Computed values

the gas-phase reaction Al(SiMe3)Cl2 → AlCl2 + SiMe3 by PBE0-D3(BJ) → R(Al-Si_LG) in the reactant, LG = leaving group 2.447 Å, total bond order to the leaving ligand (Wiberg-Mayer analysis) 0.89, relaxed bond stiffness (inverse compliance) of the bond being cleaved 131 N/m, q_Bader(LG), reactant (LG = leaving group) -0.46 e, vertical electronic dissociation energy (unrelaxed fragments) 296 kJ/mol
InGaZnO4 in the amorphous phase, Ga atom (with a share of the trapped electrons; neighbours O at 1.89, 1.90 and 1.91 Å; nearest metal Zn at 2.46 Å; 2.65 Å from the defect) at interstitial H (charge -1; as a hydroxyl; nearest metals In at 2.6 Å, Zn at 2.6 Å, Ga at 2.7 Å, In at 2.7 Å and In at 2.7 Å) by r²SCAN (remark: a learned potential made the glass; metals trap two of the electrons, and in HSE06 such forms are almost never as stable as charge +1) → defect-induced increase in the s-electron population of the atom's sphere 0.10
Bi adatom on freestanding 1T-PtSe2 (monolayer) with an isolated Pt vacancy by HSE06+rVV10 on r2SCAN+rVV10 geometries (remark: the same calculation in r2SCAN+rVV10 missed its lab check) → relative energy of the permeation transition state (reference: isolated atom) -0.51 eV, transition-state energy for passing through the sheet, relative to an adatom on the pristine sheet 0.51 eV
α-cristobalite SiO2(101) slab with single (Q3) silanols at a coverage of 4.9 nm⁻², O atom (in C4H10AlO4; bonded to 2 O) of the adsorbed product of the step O-AlMe(OiPr)* + O3 → O-AlMe(OCMe2-OOOH)* (earlier: AlMe2(OiPr) monomer binds at O-H and loses Me as CH4), areal coverage of 0.61 per square nanometer by HSE06 ΔSCF on r2SCAN+rVV10 geometries (remark: its lab check passed, but had no case like this; the product may have lower forms; less sure, as electrons probably drifted into a level that the hole pulls down) → O 1s core-level binding energy (CLBE, from the surface's pre-adsorption vacuum level, aligned to one measured peak) 540.42 eV, O 1s BE shift from the substrate signal 2.47 eV
amorphous oxide of In and Ga in the atomic ratio 3:1, O atom (neighbours Ga at 1.86 Å (which has 3 O), In at 2.09 Å (5 O), In at 2.43 Å (6 O); 2.89 Å from the defect) at interstitial H (charge -1; as H on metal; nearest metals Ga at 1.5 Å, Ga at 3.0 Å, In at 3.0 Å, Ga at 3.1 Å and Ga at 3.2 Å) by r²SCAN (remark: such values missed their lab check; a learned potential made the glass; usually not the lowest form at this charge) → ¹⁷O quadrupole coupling C_Q (eQV_zz/h) 5.77 MHz, electric field gradient asymmetry parameter 0.72
Ni2Ta9S6 (space group P-62m), r2SCAN structure by r2SCAN + Boltzmann transport with a constant mean free path (remark: not checked against measurements) → [ρ(B) − ρ(0)]/ρ(0) (orbital, B ⊥ J, mean of three axes, Bλ = 100 T nm) 3.1 %, [ρ(B) − ρ(0)]/ρ(0) (orbital, B ⊥ J, mean of three axes, Bλ = 1000 T nm) 66 %, longitudinal orbital magnetoresistance Δρ/ρ at Bℓ = 100 T nm, averaged over three axes 1.2 %, longitudinal orbital magnetoresistance Δρ/ρ at Bℓ = 1000 T nm, averaged over three axes 16 %
c-[C(CH)CHCHCHCH]* + O* → c-[C(C)CHCHCHCH]* + OH* on Rh(211) by harmonic transition-state theory on rev-vdW-DF2 (remark: this method missed its lab check on barriers) → log10 of the site-normalized forward rate constant in s⁻¹ at unit coverages, 200 °C 5.5, log10 of the site-normalized forward rate constant in s⁻¹ at unit coverages, 300 °C 6.8, log10 of the site-normalized forward rate constant in s⁻¹ at unit coverages, 400 °C 7.7, log10 of the reverse rate constant in s⁻¹ at 300 °C, per site at unit coverages 2.3
gas-phase ion-pair formation e⁻ + ZrH(NHMe)3 → Zr(NHMe)3⁺ + H⁻ + e⁻ by B2GP-PLYP-D3(BJ)//ωB97X-D3(BJ) (remark: not checked against measurements) → reaction threshold energy from thermochemistry at 0 K 7.93 eV
a Si dangling bond (backed by two Si and one O) near the interface of SiO2 on Si(001), 1.2 Å into the Si from interface 1, total charge 0, reaction: Si• + HF → Si-F + H by HSE06 (remark: one path at one site in one model; the released atom ends up bonded, not free; not checked against measurements) → forward activation energy 0.90 eV, E_TS − E_FS 1.87 eV, reaction energy, ΔE -0.96 eV
SiH(CH3)3 adsorbed on the Cu (111) facet by optB88-vdW//rev-vdW-DF2 (remark: the same calculation in rev-vdW-DF2 missed its lab check on binding energies) → adsorption free energy in the harmonic approximation at 200 °C and 10 Pa 0.48 eV, adsorption free energy in the harmonic approximation at 300 °C and 10 Pa 0.70 eV, adsorption free energy in the harmonic approximation at 400 °C and 10 Pa 0.92 eV
(Li, Nb)-codoped w-GaN with Li on 8.33% and Nb on 8.33% of cation sites, relaxed lattice parameters and positions (zero stress), one Ga40Li4Nb4N48 SQS, no configurational averaging by HSE06 (remark: the same calculation in r2SCAN+rVV10 missed its lab check) → electronic dielectric constant in the basal plane 5.46, out-of-plane optical dielectric constant (parallel to c) 5.71
gaseous Ir(NH2), name: amidoiridium by ωB97M-V//ωB97X-D3(BJ) (remark: not checked against measurements; not a one-electron transition, so may not be a spectrum's first strong band) → vertical IE 8.03 eV
the Σ5 (001) twist grain boundary in bcc Ta by RPBE (remark: not checked against measurements; the cut leaves faces that lie above the crystal's plain ones) → interfacial work of separation 4.14 J m⁻²
electron ionization of gaseous ZnH(CF3) with neutral loss of ZnH to leave CF3⁺ and 2 free electrons by B2GP-PLYP-D3(BJ)//ωB97X-D3(BJ) (remark: not checked against measurements) → reaction threshold energy from thermochemistry at 0 K 12.16 eV
solution-phase process CH3C(O)OOH + [Si(OH)(BH3)(SiH3)2]⁻ → CH3COOH + [Si(OH)(BH3)(SiH3)(OSiH3)]⁻ (solvent: water), in pure water, 1 M undissociated molecules, continuum solvation only by ωB97M-V/C-PCM//B3LYP-D4 (remark: checked against only a few measurements) → G(products) − G(reactants) at 25 °C -525.2 kJ/mol
a-In–Ga–Zn–O with cation ratio In:Ga:Zn = 4:1:1, O atom (bonded to 3 In and 1 Zn; 3.33 Å from the defect) at an O vacancy holding one H (charge -1; as H on metal; the missing O was bonded to 2 In and 1 Ga; nearest metals In at 1.7 Å, In at 1.8 Å, In at 2.1 Å, In at 3.0 Å and In at 3.6 Å) by HSE06 on r2SCAN geometries (remark: such values missed their lab check; a learned potential made the glass; it may ionize in a larger cell; metals trap two of the electrons, and in HSE06 such forms are almost never as stable as charge +1) → ¹⁷O quadrupole coupling C_Q (eQV_zz/h) 3.39 MHz
pristine W(110), MoCl5 adsorbed on a full inhibitor layer of 1,3-dimethylimidazol-2-ylidene (bound by IMe → C5H7N2* + ½ H2; 3.4 per nm²), 1.48 nm² surface unit cell by optB88-vdW//r2SCAN+rVV10 (remark: not checked against measurements) → E_ads of the molecule (negative = bound) -2.77 eV
Ir(acac)3 adsorbed on Ir(111) precovered with 1.2 acac per nm², 1.61 nm² cell, acac: acetylacetonate by rev-vdW-DF2 → adsorbate net charge from Bader charge analysis -0.52 e, adsorption-induced work function change -1.01 eV, highest harmonic vibrational frequency of the adsorbate 3174 1/cm
vacancy-compensated La-doped ZrO2 (monoclinic, P21/c) with 12.5% La on cation sites and 3.12% vacancies on O sites, relaxed lattice parameters and positions (zero stress), one Zr28La4O62 SQS, no configurational averaging by PBEsol (remark: not checked against measurements; the polar phase is strongly distorted) → ΔE relative to the polar Pca2_1 phase -6.7 meV per formula unit
amorphous In-Ga-Zn oxide (In:Ga:Zn = 1:3:6), Ga atom (bonded to 5 O; to 4 O without the defect; 2.67 Å from the defect) at interstitial H (charge -1; as a hydroxyl; nearest metals Zn at 2.4 Å, Zn at 2.4 Å, Zn at 2.6 Å, Ga at 2.7 Å and Ga at 2.8 Å) by r²SCAN (remark: such values missed their lab check; a learned potential made the glass; metals trap two of the electrons, and in HSE06 such forms are almost never as stable as charge +1; includes a lasting rearrangement of the glass) → ⁷¹Ga C_Q -15.7 MHz, electric field gradient asymmetry parameter 0.74
amorphous Si3N4 with 4.3 NH2 and 4.3 NH per nm², carrying the product of Ru(dmbd)(CO)3 → Ru(dmbd)(CO)2* + CO, H2 adsorbed, surface cell area 1.16 nm², p = 10 Pa by transition-state theory on r2SCAN+rVV10 (remark: not checked against measurements; one patch of a glass that a learned potential made; the slab has a lower form) → log10 of the fractional coverage of physisorbed or chemisorbed intact molecules in equilibrium with the gas at 250 °C, not counting reactions -8.0
cubic rocksalt (B1) AlN with 41.7% lutetium substitution on the cation sublattice, relaxed lattice parameters and positions (zero stress), one Al28Lu20N48 SQS, no configurational averaging by r2SCAN+rVV10 → effective coordination number of aluminum 5.1, mean interatomic distance from Al to its bonded neighbors 2.062 Å, effective coordination number of lutetium 5.7, mean interatomic distance from Lu to its bonded neighbors 2.272 Å, effective coordination number of nitrogen 5.0, mean interatomic distance from N to its bonded neighbors 2.130 Å
Ta2N (space group P-31m) by r²SCAN → formation enthalpy -1.0 eV per atom; vs measured: formation enthalpy -270.7 kJ/mol (298.15 K, combustion bomb calorimetry)
clean (110)-oriented RuAl surface, surface Ru atom (bonded to 6 Al and 4 Ru, and to C of the adsorbate; 0.1 Å above the adsorbate-free surface's top heavy atom) beside reacted SiMe3(OMe) (split into C3H9OSi (on Al and Ru) and CH3 (on Al and Ru)), areal coverage of 1.00 per square nanometer by r2SCAN on r2SCAN+rVV10 geometries (remark: other products may be lower) → ground-state QTAIM charge of Ru -1.53 e, Bader atomic charge q(Ru) in the core-hole final state, hole charge counted -1.40 e